HfZrN2 in C2 by SevenNet-l3i5 (machine-learned potential) → compression modulus 253 GPa
ordered Ga0.8Al0.2P in Imm2, #44, -2.4% equibiaxial strain in (001) by HSE06@PBE → computed E_g^dir 2.458 eV
GaAl2Sb3 in I-4m2, -1% uniaxial strain along [001] by PBE → conduction-band effective mass 0.08 mₑ
ordered CdS0.5Se0.5 in Pmn21, #31 by r²SCAN (remark: without LO-TO splitting) → highest optical phonon frequency at Γ 281 cm^-1
ordered In0.5Ga0.5P in P3m1, #156, +1.6% equibiaxial strain in (0001) by MACE-MPA-0 (machine-learned potential) (remark: without LO-TO splitting) → highest optical phonon frequency at Γ 333 cm^-1; vs experiment: unstrained In0.5Ga0.5P (alloy, F-43m): highest zone-centre phonon = 372 cm⁻¹ (infrared transmission)
Rh5B4 in P63/mmc, #194, (10-10) biaxial strain, ε_∥ = +2.4%, ε_⊥ = 0 by PET-MAD-S 1.6 (machine-learned potential) → strain energy 19.53 meV/atom, mean in-plane normal stress in the tension-positive convention 11.45 GPa
HfMg2SiO6 in R3, #146 by MACE-MPA-0 (machine-learned potential) → compression modulus 148 GPa
ordered GeS0.5Se0.5 in R-3m, #166 by PBE → volume per atom 21.4 Å^3/atom